First-principles data

HSE gives spinel titanium(IV) sulfide a theoretical min. direct gap of 0.227 eV. HSE06@PBE gives the matlockite PbFCl(100) surface (film thickness 6.0 Å) a theoretical min. direct gap of 4.439 eV. When bulk PbFCl (P4/nmm) is measured, the band gap is 5.2 eV (single crystal, reflection spectroscopy). HSE06@PBE gives the (110) surface of stishovite (silicon dioxide) (film thickness 11.9 Å) a theoretical min. direct gap of 5.997 eV. When bulk SiO2 (P42/mnm) is measured, the optical gap is 8.75 eV (single crystal, 290 K, optical absorption threshold). HSE06@PBE predicts that GaAlSb₂ (R3m) has a theoretical min. direct gap of 1.024 eV. HSE06@PBE predicts that the NaLiSb₂Se₄(010) surface (Cm) (film thickness 5.7 Å) has a theoretical min. direct gap of 1.074 eV. HSE predicts that the SrMg₂N₂(112̄0) surface (P3̄m1) (film thickness 7.3 Å) has a theoretical min. direct gap of 1.491 eV. HSE06@PBE gives the (110) surface of rubidium chloride (RbCl) (Pm3̄m) (film thickness 11.0 Å) a theoretical min. direct gap of 5.535 eV. Experimentally, bulk RbCl (Fm-3m) has a band gap of 8.29 eV. WC predicts that the Zr₂N₂O(001) surface (Pnma) (film thickness 16.8 Å) has a theoretical min. direct gap of 0.918 eV. GGA-PBEsol gives LiNbO2 (P63/mmc) a theoretical min. direct gap of 1.583 eV. HSE gives a 2D sheet of germanium carbide (GeC) (P6₃/mmc) (1 layer thick) a theoretical min. direct gap of 2.885 eV. AM05 predicts that the (100) surface of Cd2SeS (Pmn21) (6.4 Å film) has a theoretical min. direct gap of 1.846 eV. PBE0@PBE gives In₃Al₂GaN₆ (Cm) a theoretical min. direct gap of 2.349 eV. AM05 gives the wurtzite-derived magnesium germanium nitride(100) surface (film thickness 13.7 Å) a theoretical min. direct gap of 1.521 eV. In the lab, MgGeN2 (Pna21) shows a band gap of 4.28 eV (film, optical transmittance). HSE06@PBE predicts that CdCl2 (R-3m) has a theoretical min. direct gap of 4.986 eV. Experimentally, CdCl2 (R-3m) has a band gap of 6.4 eV (single crystal, near-normal-incidence reflectance). GGA-PBE predicts that the GeSi₃(112̄0) surface (R3m) (7.8-Å-thick slab passivated with hydrogen) has a theoretical min. direct gap of 1.330 eV. GGA-PBEsol predicts that the (001) surface of magnesium metagermanate (MgGeO₃) (C2/m) (film thickness 12.5 Å) has a theoretical min. direct gap of 2.709 eV. Experiment gives bulk MgGeO3 (Pbca) an optical gap of 5.68 eV (polycrystal, 295 K, diffuse reflectance). HSE predicts that a 2D sheet of BiSbSeTe₂ (R3m) (1 layer thick) has a theoretical min. direct gap of 1.456 eV. HSE06@PBE gives the MgCdZn₂O₄(010) surface (Cm) (film thickness 6.7 Å) a theoretical min. direct gap of 3.018 eV. PBE+D3(BJ) gives a 2D sheet of Bi₂Sb₂Te₅Se (Cm) (1 layer thick) a theoretical min. direct gap of 1.041 eV. GGA-PBEsol predicts that the Pb₂SSe(112̄0) surface (R3̄m) (film thickness 8.6 Å) has a theoretical min. direct gap of 1.282 eV. Measurements on bulk PbS0.5Se0.5 (alloy, Fm-3m) find a band gap of 0.33 eV (300 K). GGA-PBE gives the (111) surface of antifluorite Li2Se (Fm-3m) (6.9 Å film) a theoretical min. direct gap of 3.251 eV. GGA-PBEsol gives the GaAlAsSb(112̄0) surface (P3m1) (film thickness 4.2 Å) a theoretical min. direct gap of 1.615 eV. HSE gives the (101̄0) surface of lead sulphide (PbS) (P6₃mc) (film thickness 3.6 Å) a theoretical min. direct gap of 1.427 eV. Experimentally, bulk PbS (rocksalt, Fm-3m) has a smallest direct gap of 0.41 eV (300 K). HSE predicts that PbSb2O6-type SrSb2O6 (P-31m) has a theoretical min. direct gap of 4.567 eV. GGA-PBEsol gives thallium gallium selenide (TlGaSe₂) (I4/mcm) (remark: doubtful: the gap is so narrow that the bands may be crossed or inverted) a theoretical min. direct gap of 0.096 eV. GGA-PBE gives hafnium orthosilicate (HfSiO₄) (Cmmm) a theoretical min. direct gap of 1.725 eV. HSE06@PBE predicts that a 2D sheet of Ga₂SeS (R3m) (2 layers thick) has a theoretical min. direct gap of 2.495 eV. GGA-PBEsol predicts that the (11-20) surface of NaSbSeTe (R3m) (10.6 Å film) has a theoretical min. direct gap of 0.835 eV. HSE06@PBE gives the (010) surface of bismuth triselenide (Bi₂Se₃) (Pnma) (film thickness 4.1 Å) a theoretical min. direct gap of 1.787 eV. Experiment gives bulk Bi2Se3 (rhombohedral tetradymite, R-3m) a band gap of 0.22 eV (10 K, luminescence). HSE06@PBE predicts that beta-indium(II) selenide (P6₃/mmc) has a theoretical min. direct gap of 0.942 eV. Experimentally, it has a band gap of 1.34 eV (12 K, photoluminescence). r2SCAN+D3(BJ) predicts that a 2D sheet of Bi₃SbTe₆ (Pm) (2 layers thick) has a theoretical min. direct gap of 0.697 eV. r2SCAN+D3(BJ) gives a 2D sheet of antimony tritelluride (Sb₂Te₃) (Pnma) (1 layer thick) a theoretical min. direct gap of 0.971 eV.